First-principles data

Within DFT (PBEsol), a two-dimensional crystal of ordered MoSe₀.₅S₁.₅ (-1.6% uniaxial strain along a shortest lattice vector) is found to have an ionisation energy of 5.74 eV.
Within DFT (r2SCAN), BC2N (Pmm2) (+4.5% uniaxial strain along [010]) is found to have a theoretical Eg^dir of 1.502 eV.
Within SevenNet-l3i5+D3(BJ) (machine-learned potential), Ba₂SrTi₃O₉ (Pmm2, #25) (-1.2% uniaxial strain along [001]) is found to have an average volume per atom of 12.6 Å3/atom.
Sc₂NBr₃ (Ibam, #72) (at 3 GPa) was studied in DFT (r2SCAN), where its me* equals 1.60 m_0.
Within MACE-MPA-0 (machine-learned potential), BaTiO3 (Amm2) (-3% biaxial strain in the (010) plane) is found to have an average volume per atom of 12.9 Å3/atom. Measurements on unstrained BaTiO3 (Amm2) find a volume of 12.87 Å³/atom (diffraction).
Within r2SCAN+D3(BJ), Td-tantalum iridium tetratelluride (-2% biaxial strain in the (001) plane) is found to have a longest Te–neighbour distance in the first coordination sphere of 2.871 Å and a perpendicular strain ε⊥ along the (001) normal of 1.792 %.
TaNbN (P3m1) was studied in PET-OMAD-S (machine-learned potential), where its compression modulus equals 247 GPa.
Within PBE+D3(BJ), Au2AgIn2 (P3m1) (at 6 GPa) is found to have a relative volume variation of -6.709 %.
Sr2TiNbO6 (P4/mmm) (+4.5% shear strain between [110] and [001]) was studied in DFT (r2SCAN), where its electronic density of states near the Fermi level (within about 0.2 eV) equals 0.197 states/eV per atom, its strain energy per atom equals 7.402 meV/atom and its shearing stress equals 4.193 GPa.
BiIn₃PAs₃ (Amm2, #38) (on the lattice of TlIn3PAs3) was studied in PBE+D3(BJ), where its electronic density of states near the Fermi level (within about 0.2 eV) equals 0.213 states/eV per atom.
MoSn₃S₈ (R3̄m, #166) was studied in DFT (PBE), where its electronic density of states near the Fermi level (within about 0.4 eV) equals 0.358 states/eV per atom, its spin polarisation in the vicinity of the Fermi level equals 42.81 % and its largest on-site spin moment equals 1.266 μB.
Ni₃Sn₂Sb₂ (C2/m, #12) (-3% uniaxial strain along [001]) was studied in DFT (PBE), where its electronic density of states near the Fermi level (within about 0.2 eV) equals 0.399 states/eV per atom.
Within DFT (PBE), WO₃ (tungstia) (Cmcm, #63) (+3% shear strain between [001] and [100]) is found to have an avg. NN distance rNN of 1.823 Å, a smallest first-neighbour distance of oxygen of 1.794 Å and a longest O–neighbour distance in the first coordination sphere of 1.911 Å.
PtPd₄NiSi₃ (Pm, #6) was studied in RPBE, where its average volume per atom equals 14.4 Å3/atom.
InB2P3 (R3) (+1% biaxial strain in the (11-20) plane) was studied in MACE-MPA-0+D3(BJ) (machine-learned potential), where its strain energy per atom equals 1.628 meV/atom and its avg. in-plane stress (+ = tension) equals 1.667 GPa.
Within PBE+D3(BJ), CdCl2-type nickelous chloride (R3̄m, #166) (-3% biaxial strain in the (0001) plane) (remark: doubtful) is found to have a me* of 1.54 m_0.